{"compound": "CdMnSe2", "space_group": "Pm", "method": "DFT (LDA)", "remark": "doubtful", "hole effective mass m_h* harmonically averaged over directions [m_e]": 0.397}
{"compound": "WSiC2", "space_group": "I-42d", "method": "DFT-PBEsol", "lowest Γ-point phonon frequency excluding acoustic modes (imaginary reported as negative) [1/cm]": -56.45}
{"compound": "orthorhombic H3 Mn1 Sn1", "space_group": "Cmcm, no. 63", "method": "PET-OMat-S (machine-learned potential)", "remark": "doubtful: it includes the strain energy of another functional's geometry", "ΔE_f [eV atom⁻¹]": 0.19}
{"compound": "Ta3NbTi2C6", "space_group": "C2", "system": "at 20 GPa", "method": "DFT (r2SCAN)", "density of states within about 0.4 eV of the Fermi energy [states/eV per atom]": 0.277}
{"compound": "rhombohedral Ga1 O4 Tl1 Zn1", "space_group": "R3m, no. 160", "system": "pressure: 1.5 GPa", "method": "revPBE", "calculated VBM–CBM gap [eV]": 0.55}
{"compound": "orthorhombic O6 Pb1 Sr1 Ti2", "space_group": "Pmm2, no. 25", "experimental value": "O6 Pb1 Sr1 Ti2 (alloy, P4mm): static permittivity 813 (298 K, dielectric measurement at 100 Hz)", "method": "DFT-PBEsol", "total (electronic + ionic) dielectric constant": 166.6}
{"compound": "cubic InP", "space_group": "F-43m, no. 216", "experimental value": "bulk modulus 72.3 GPa (zincblende)", "method": "vdW-DF-cx", "incompressibility [GPa]": 63}
{"compound": "trigonal C4 Cs4 Cu1 Rh1", "space_group": "P-3m1, no. 164", "method": "DFT-PBEsol", "volume [Å³ per atom]": 27.8}
{"compound": "monoclinic ordered MoSe0.75Te1.25", "space_group": "Pm, no. 6", "method": "r²SCAN+D3(BJ)", "volume [Å³ per atom]": 23.8}
{"compound": "rhombohedral Fe4 Ni2 Pt1", "space_group": "R-3m, no. 166", "method": "DFT-PBE", "ΔE_f [eV atom⁻¹]": 0.01}
{"compound": "CuS", "space_group": "P42/mmc", "experimental value": "CuS (P63/mmc): highest zone-centre phonon 475 cm⁻¹ (film, Raman spectroscopy)", "method": "DFT-PBEsol", "remark": "without LO-TO splitting", "highest Γ-point phonon frequency [1/cm]": 351}
{"compound": "trigonal F5 Li2 O1 Sb1", "space_group": "P31, no. 144", "system": "-0.8% isotropic strain within the (0001) plane", "method": "MACE-MPA-0 (machine-learned potential)", "strain-induced change in total energy [meV per atom]": 0.390, "mean biaxial stress (tension positive) [GPa]": -0.678}